Simulation summary

Formula & Symmetry & Case & Functional & Average electron effective mass [m₀] & experiment \\
\hline
YLuAl₂O₆ & P-3m1 & - & AM05 & 0.38 & - \\
demicheleite-(Br) (BiSBr) & Pnma & -2% equibiaxial strain in (010) & PBE+D3(BJ) & 0.38 & - \\
open-framework Si (Si24) & - & under uniaxial strain of -2.4% in the [010] direction & PBE & 0.32 & unstrained Si (Fd-3m): electron mass 0.26 mₑ (a conductivity mass) \\
ZnAl₂ZrN₄ & Pm & at 3 GPa & PBEsol & 0.36 & - \\